DFT results

Compound, Symmetry, Theory, Result, measured
AsSbSe3, "Pnma, orthorhombic", hybrid DFT (HSE06), calculated lowest direct bandgap 0.98 eV; calculated E_g (with SOC) 0.89 eV, -
InNaSn2, "P212121, orthorhombic", r²SCANh, calculated lowest direct bandgap 0.95 eV; mass density 5.25 g/cm^3; energy relative to competing phases 1 meV atom⁻¹, -
otavite (cadmium carbonate), "R-3c, rhombohedral", hybrid DFT (HSE06), calculated lowest direct bandgap 5.62 eV, -
Cu2ZnSiTeS3, Cm, hybrid DFT (HSE06), calculated lowest direct bandgap 1.90 eV; calculated E_g (with SOC) 1.84 eV, -
rock-salt SrO, Fm-3m, r²SCANh, calculated lowest direct bandgap 4.69 eV; calculated E_g (with SOC) 4.59 eV; mass density 5.03 g/cm^3; energy relative to competing phases -834 meV atom⁻¹, "smallest direct gap 5.79 eV (at X, at an unstated temperature, by optical measurements, on a single crystal), band gap 5.8 eV, density 5.1 g/cm³ (rock-salt)"
Al5La3O12, "Ia-3d, cubic", hybrid DFT (HSE06), calculated lowest direct bandgap 5.20 eV, -
ZnAlF5·2H2O, Imma, hybrid DFT (HSE06), calculated lowest direct bandgap 7.85 eV, -
CaI4Sn, "C2/m, monoclinic", hybrid DFT (HSE06), calculated lowest direct bandgap 3.12 eV; mass density 4.01 g/cm^3; energy relative to competing phases 0 meV atom⁻¹, -
I4KLa, "P2/m, monoclinic", hybrid DFT (HSE06), calculated lowest direct bandgap 3.59 eV; calculated E_g (with SOC) 3.30 eV, -
CuTe3TlZr, "Cmcm, orthorhombic", hybrid DFT (HSE06), calculated lowest direct bandgap 0.40 eV; mass density 7.12 g/cm^3; energy relative to competing phases -8 meV atom⁻¹, -
CuCoBr4, I-4, hybrid DFT (HSE06), calculated lowest direct bandgap 1.88 eV, -
BiMoO4, "P21/c, monoclinic", hybrid DFT (HSE06), calculated lowest direct bandgap 1.47 eV, -
GaO6TeY, "P-31c, trigonal", hybrid DFT (HSE06), calculated lowest direct bandgap 5.52 eV; mass density 5.78 g/cm^3; energy relative to competing phases -23 meV atom⁻¹, -
Ba3Sb2P, P-62m, hybrid DFT (HSE06), calculated lowest direct bandgap 1.30 eV; mass density 4.79 g/cm^3; energy relative to competing phases 16 meV atom⁻¹, -
SrZrSe3 (strontium zirconium selenide), "Pnma, orthorhombic", HSE06+D3, calculated lowest direct bandgap 0.61 eV; mass density 5.65 g/cm^3; energy relative to competing phases -14 meV atom⁻¹, -
Bi3LuO6, "R-3, rhombohedral", hybrid DFT (HSE06), calculated lowest direct bandgap 3.58 eV; calculated E_g (with SOC) 3.17 eV, -
Mg3Nb2O8, Cmce, hybrid DFT (HSE06), calculated lowest direct bandgap 6.18 eV, -
BaCdK2P2, "Pmc21, orthorhombic", DFT (r2SCAN), calculated lowest direct bandgap 0.76 eV, -
half-Heusler AsIrZr, "F-43m, cubic", hybrid DFT (HSE06), calculated lowest direct bandgap 1.06 eV, -
Be2Te3Zn, "Imm2, orthorhombic", hybrid DFT (HSE06), calculated lowest direct bandgap 2.91 eV, -
Ba4Nb2O9, "P321, trigonal", hybrid DFT (HSE06), calculated lowest direct bandgap 5.25 eV, -
Sb2SnTe4, "R-3m, rhombohedral", HSE06+D3, calculated lowest direct bandgap 0.22 eV; mass density 6.81 g/cm^3; energy relative to competing phases 0 meV atom⁻¹, "density 6.493 g/cm³ (trigonal, calculated from lattice parameters)"
O3SrZn2, "Cmc21, orthorhombic", hybrid DFT (HSE06), calculated lowest direct bandgap 3.31 eV; mass density 5.16 g/cm^3; energy relative to competing phases 7 meV atom⁻¹, -
Cd2SeTe, "P-4m2, tetragonal", hybrid DFT (HSE06), calculated lowest direct bandgap 1.36 eV, -
zincblende cuprous bromide, -, hybrid DFT (HSE06), calculated lowest direct bandgap 2.20 eV; calculated E_g (with SOC) 2.14 eV, "band gap 3.07 eV (1.6 K), band gap 3.05 eV (zinc blende, 298 K)"
KPt2S3, "R-3m, rhombohedral", hybrid DFT (HSE06), calculated lowest direct bandgap 2.12 eV; calculated E_g (with SOC) 2.03 eV, -
BaCaGe, "Pnma, orthorhombic", hybrid DFT (HSE06), calculated lowest direct bandgap 0.63 eV; mass density 4.11 g/cm^3; energy relative to competing phases -39 meV atom⁻¹, -
Se2TeZn3, "Cc, monoclinic", hybrid DFT (HSE06), calculated lowest direct bandgap 2.13 eV; calculated E_g (with SOC) 1.94 eV; mass density 5.33 g/cm^3; energy relative to competing phases 15 meV atom⁻¹, -
Sr2La2O5, Cmce, hybrid DFT (HSE06), calculated lowest direct bandgap 4.95 eV; calculated E_g (with SOC) 4.91 eV; mass density 6.20 g/cm^3; energy relative to competing phases 84 meV atom⁻¹, -
KTl(CN)4 (potassium tetracyanothallate(III)), "I41/a, tetragonal", hybrid DFT (HSE06), calculated lowest direct bandgap 7.24 eV, -
BaAg2GeS4, I-42m, hybrid DFT (HSE06), calculated lowest direct bandgap 2.23 eV; calculated E_g (with SOC) 1.70 eV; mass density 4.81 g/cm^3; energy relative to competing phases -44 meV atom⁻¹, "band gap 2.02 eV (tetragonal), density 4.93 g/cm³ (tetragonal, calculated from X-ray cell)"
K2SO3 (potassium sulphite), "P-3m1, trigonal", hybrid DFT (HSE06), calculated lowest direct bandgap 6.61 eV, -